Calculated properties

| formula | symmetry | system | method | result | experiment |
|---|---|---|---|---|---|
| Ba2BiSbO6 | R-3 | +1.6% biaxial strain in the (10-10) plane, other dimensions held | DFT (PBEsol) | strain-induced change in total energy 6.383 meV/atom; half-trace of the in-plane stress tensor (compression negative) 4.091 GPa | - |
| ScTaNb2Mn2 | Imm2 | -3% biaxial strain in the (001) plane, other dimensions held | RPBE | calculated bandgap energy 0.00 eV | - |
| A15 GaV$_{3}$ | - | under uniaxial strain of +2.25% in the [001] direction | PET-OMat-S (machine-learned potential) | strain-induced change in total energy -0.114 meV/atom; uniaxial stress (+ tensile, − compressive) 0.133 GPa | - |
| cubic NbO$_{2}$ | Fm$\bar{3}$m | pressure: 6 GPa | DFT (r2SCAN) | volume per atom 10.0 Å^3/atom | NbO2 (I41/a) at ambient pressure: volume 11.71 Å³/atom (diffraction) |
| monoclinic ordered Sn$_{0.25}$Ge$_{0.75}$Te | Pm | - | DFT (LDA) | near-Fermi-level density of states (DOS, window half-width ≈ 0.2 eV) 0.050 states/eV per atom | - |
| tetragonal CdBaPF | P4/nmm | - | PET-MAD-S 1.6 (machine-learned potential) | volume per atom 22.5 Å^3/atom | - |
| orthorhombic Ni$_{4}$PtFeMn$_{2}$ | Pmm2 | - | MACE-MPA-0 (machine-learned potential) | volume per atom 12.3 Å^3/atom | - |
| monoclinic Ti$_{7}$C$_{2}$N$_{5}$ | C2/m | C2/m ordering, 43% unlike pairs | SevenNet-0 (machine-learned potential) | formation energy from the elements -1.57 eV per atom | - |
| orthorhombic Re$_{3}$Mo | Pmm2 | - | DFT (PBEsol) | formation energy from the elements 0.13 eV per atom | - |
| cubic MgTe | Fm$\bar{3}$m | - | HSE06@PBE | calculated bandgap energy 1.07 eV | MgTe (phase not stated): band gap 3.49 eV |
| rhombohedral ordered Cd$_{0.4}$Zn$_{0.6}$S | R3m | - | DFT (PBEsol) | electron band mass 0.15 m_0 | - |
| ZrTiSnSe6 | - | sheet, +1.2% biaxial strain in its plane | DFT (PBE) | electron affinity (EA) 5.41 eV | - |
| orthorhombic ordered W$_{0.75}$Mo$_{0.25}$O$_{3}$ | Amm2 | - | DFT (PBEsol) | formation energy from the elements -2.15 eV per atom | - |
| ZrHfCu2 | Pmma | at 4 GPa | DFT (PBE) | volume per atom 16.9 Å^3/atom | - |
| rock-salt HgTe | Fm-3m | - | DFT (LDA) | B$_{0}$ 67 GPa | HgTe (zincblende, F-43m): bulk modulus 42.3 GPa |
| orthorhombic Ti$_{2}$CaSrO$_{6}$ | Cmmm | - | PBE+U | hole effective mass (harmonic mean over directions) 1.140 m_0 | - |